According to PBE, Ba₂ZrSnO₆ [P4/mmm] (+1.2% biaxial strain in the (001) plane) has a unit-cell parameter a of 4.264 Å, a c-axis length of 8.300 Å, a density of 6.389 g cm⁻³, a mean distance to the closest neighbouring atom of 2.270 Å, a shortest Sn–X distance (X in the first shell) of 2.057 Å and a maximum first-shell Sn–neighbour separation r_max of 2.132 Å.
According to PBE, Zr3NiGe3 [C2/m] has a unit-cell parameter a of 10.04 Å, a lattice constant b of 3.933 Å, a c-axis length of 13.29 Å and a lattice parameter β (conventional cell) of 109.8 °.
At the PBE+U level, LiMn₂PbF₉ [C2/c] shows a unit-cell parameter a of 6.802 Å, a lattice constant b of 13.97 Å, a c-axis length of 7.637 Å and a lattice parameter β (conventional cell) of 90.90 °.
At the PBE level, Co₄HfZrSi₄ [Cmmm] (at 5 GPa) shows a unit-cell parameter a of 5.245 Å, a lattice constant b of 9.589 Å, a c-axis length of 5.244 Å, a density of 7.779 g cm⁻³, a mean distance to the closest neighbouring atom of 2.357 Å and a shortest Zr–X distance (X in the first shell) of 2.866 Å.
According to PBE, lead metagermanate [R32] has a unit-cell parameter a of 5.756 Å, a c-axis length of 14.09 Å, a density of 8.081 g cm⁻³ and a mean distance to the closest neighbouring atom of 2.061 Å. As measured, PbGeO3 (phase not stated) has a density of 6.54 g/cm³ (single crystal).
At the PBE level, BaSrTi2O6 [Cm] shows a unit-cell parameter a of 5.680 Å, a lattice constant b of 5.659 Å, a c-axis length of 8.034 Å, a density of 5.358 g cm⁻³, a mean distance to the closest neighbouring atom of 2.050 Å and a lattice parameter β (conventional cell) of 90.35 °.
At the PBE+U level, Ca₄GdB₃O₁₀ [Cm] shows a unit-cell parameter a of 8.145 Å, a lattice constant b of 16.16 Å, a c-axis length of 3.581 Å and a lattice parameter β (conventional cell) of 101.3 °. Measurements on it find a = 8.105, b = 16.032, c = 3.56 Å (295 K, powder XRD, on the paper's own axes).
At the PBE+U level, LiFeGaF6 [P321] shows a unit-cell parameter a of 8.737 Å and a c-axis length of 4.720 Å.
According to PBEsol, CaPbSn₂O₆ [P4/mmm] has a unit-cell parameter a of 4.048 Å, a c-axis length of 8.100 Å, a density of 7.264 g cm⁻³ and a mean distance to the closest neighbouring atom of 2.184 Å.
According to PBE, Co2Pd3Sb2 [Ibam] has a unit-cell parameter a of 6.546 Å, a lattice constant b of 11.92 Å and a c-axis length of 5.662 Å.
At the PBE level, Ti₂VTa₂C₅ [R3̄m] (-1.5% biaxial strain in the (0001) plane) shows a unit-cell parameter a of 3.045 Å, a c-axis length of 38.02 Å, a density of 9.278 g cm⁻³, a mean distance to the closest neighbouring atom of 2.159 Å, a shortest C–X distance (X in the first shell) of 2.114 Å and a maximum first-shell C–neighbour separation r_max of 2.202 Å.
According to PBE+U, Ba2Mn5Ge3O18 [P-6] has a unit-cell parameter a of 6.893 Å and a c-axis length of 10.18 Å.
At the PBEsol level, Hf₂PtNiSn₂ [R3m] (-1.5% biaxial strain in the (0001) plane) shows a unit-cell parameter a of 4.303 Å, a c-axis length of 21.64 Å, a density of 12.18 g cm⁻³, a mean distance to the closest neighbouring atom of 2.623 Å, a shortest Pt–X distance (X in the first shell) of 2.665 Å and a maximum first-shell Pt–neighbour separation r_max of 2.762 Å.
According to r2SCAN, Ba₂TiPbO₆ [Amm2] has a unit-cell parameter a of 8.159 Å, a lattice constant b of 5.951 Å, a c-axis length of 6.013 Å, a density of 7.118 g cm⁻³ and a mean distance to the closest neighbouring atom of 2.131 Å.
At the LDA level, InGa3Al2N6 [Cm] (+3% biaxial strain in the (001) plane) shows a unit-cell parameter a of 12.12 Å, a lattice constant b of 3.279 Å, a c-axis length of 7.416 Å, a density of 5.410 g cm⁻³, a mean distance to the closest neighbouring atom of 1.934 Å and a shortest In–X distance (X in the first shell) of 2.097 Å.
According to PBEsol, Ga₃AlN₃P [P3m1] has a unit-cell parameter a of 3.317 Å, a c-axis length of 11.08 Å, a density of 4.862 g cm⁻³, a mean distance to the closest neighbouring atom of 1.978 Å, a shortest N–X distance (X in the first shell) of 1.887 Å and a maximum first-shell N–neighbour separation r_max of 2.009 Å.
At the PBEsol level, lanthanum hexaboride [Pm3̄m] shows a unit-cell parameter a of 4.131 Å, a density of 4.800 g cm⁻³ and a mean distance to the closest neighbouring atom of 1.847 Å. Experimentally, it has a = 4.156 Å (cubic hexaboride) and a density of 4.73 g/cm³.
According to r2SCAN, TlGeI₃ [R3m] (+0.8% uniaxial strain along [0001]) has a unit-cell parameter a of 8.235 Å, a c-axis length of 11.22 Å, a density of 4.973 g cm⁻³, a mean distance to the closest neighbouring atom of 2.889 Å, a shortest Ge–X distance (X in the first shell) of 2.748 Å and a maximum first-shell Ge–neighbour separation r_max of 3.344 Å.
According to PBE, Sr₂H₃I [P3̄m1] (-1% uniaxial strain along [1-100]) has a unit-cell parameter a of 4.221 Å, a c-axis length of 7.728 Å, a density of 4.220 g cm⁻³, a mean distance to the closest neighbouring atom of 2.661 Å, a shortest Sr–X distance (X in the first shell) of 2.454 Å and a maximum first-shell Sr–neighbour separation r_max of 2.474 Å. When unstrained Sr2H3I (P-3m1) is measured, a = 4.26, c = 7.749 Å.
At the PBE level, PbSiGe₂ [R3m] shows a unit-cell parameter a of 4.225 Å, a c-axis length of 21.15 Å, a density of 5.796 g cm⁻³ and a mean distance to the closest neighbouring atom of 2.513 Å.
At the PBE+D3(BJ) level, WSSe [P-6m2] shows a unit-cell parameter a of 3.212 Å, a c-axis length of 12.45 Å, a density of 8.800 g cm⁻³, a mean distance to the closest neighbouring atom of 2.472 Å, a shortest Se–X distance (X in the first shell) of 2.523 Å and a maximum first-shell Se–neighbour separation r_max of 2.523 Å.
At the r2SCAN level, GeSiO₄ [Imm2] shows a unit-cell parameter a of 5.414 Å, a lattice constant b of 8.880 Å, a c-axis length of 9.362 Å, a density of 2.431 g cm⁻³, a mean distance to the closest neighbouring atom of 1.634 Å and a shortest Ge–X distance (X in the first shell) of 1.716 Å.
At the PBEsol level, orthorhombic BTO shows a unit-cell parameter a of 3.961 Å, a lattice constant b of 5.684 Å, a c-axis length of 5.706 Å, a density of 6.028 g cm⁻³, a mean distance to the closest neighbouring atom of 2.071 Å and a shortest O–X distance (X in the first shell) of 1.867 Å. In the lab, it shows a = 3.99, b = 5.669, c = 5.682 Å (diffraction, on the paper's own axes). In the lab, BaTiO3 (tetragonal, P4mm) shows a density of 5.9988 g/cm³ (single crystal, 298 K).
At the rev-vdW-DF2 level, rocksalt lead selenide shows a unit-cell parameter a of 6.169 Å, a density of 8.096 g cm⁻³, a mean distance to the closest neighbouring atom of 3.085 Å, a shortest Pb–X distance (X in the first shell) of 3.085 Å and a maximum first-shell Pb–neighbour separation r_max of 3.085 Å. When PbSe (Fm-3m) is measured, a = 6.117 Å (NaCl type, 300 K) and the density is 8.1 g/cm³ (clausthalite, cubic, single crystal).
According to PBE, YSc₂In₂N₅ [R3m] (-3% biaxial strain in the (0001) plane) has a unit-cell parameter a of 3.229 Å, a c-axis length of 40.54 Å, a density of 6.513 g cm⁻³, a mean distance to the closest neighbouring atom of 2.279 Å, a shortest Sc–X distance (X in the first shell) of 2.239 Å and a maximum first-shell Sc–neighbour separation r_max of 2.283 Å.
According to r2SCAN, HfTiCSi [R3m] has a unit-cell parameter a of 3.183 Å, a c-axis length of 19.58 Å, a density of 7.729 g cm⁻³, a mean distance to the closest neighbouring atom of 2.316 Å, a shortest Ti–X distance (X in the first shell) of 2.163 Å and a maximum first-shell Ti–neighbour separation r_max of 2.163 Å.
At the PBE+D3(BJ) level, CdCl2-type cadmium bromide shows a unit-cell parameter a of 4.001 Å, a c-axis length of 18.86 Å, a density of 5.188 g cm⁻³ and a mean distance to the closest neighbouring atom of 2.798 Å. In the lab, CdBr2 (R-3m) shows a = 3.95 Å and a density of 5.192 g/cm³ (C19).
At the PBE+U level, Mn₄BO₇ [P6₃] shows a unit-cell parameter a of 7.871 Å and a c-axis length of 4.808 Å.
According to PBE, ScGa2AlO6 [R3] (R3 order with 46% unlike pairs) has a unit-cell parameter a of 5.084 Å, a c-axis length of 13.56 Å, a density of 5.044 g cm⁻³ and a mean distance to the closest neighbouring atom of 1.939 Å.
According to PBEsol, HfZrNi₂Al₂ [Amm2] (-2% biaxial strain in the (001) plane) has a unit-cell parameter a of 6.723 Å, a lattice constant b of 11.59 Å, a c-axis length of 6.945 Å, a density of 8.120 g cm⁻³, a mean distance to the closest neighbouring atom of 2.517 Å and a shortest Zr–X distance (X in the first shell) of 2.628 Å.
At the PBE level, AlHf₂VO₈ [I4̄] shows a unit-cell parameter a of 4.907 Å, a c-axis length of 10.48 Å, a density of 7.407 g cm⁻³, a mean distance to the closest neighbouring atom of 1.847 Å, a shortest V–X distance (X in the first shell) of 1.750 Å and a maximum first-shell V–neighbour separation r_max of 1.750 Å.
At the PBEsol level, HfZrN2 [P-6m2] shows a unit-cell parameter a of 3.144 Å, a c-axis length of 5.414 Å, a density of 10.67 g cm⁻³ and a mean distance to the closest neighbouring atom of 2.261 Å.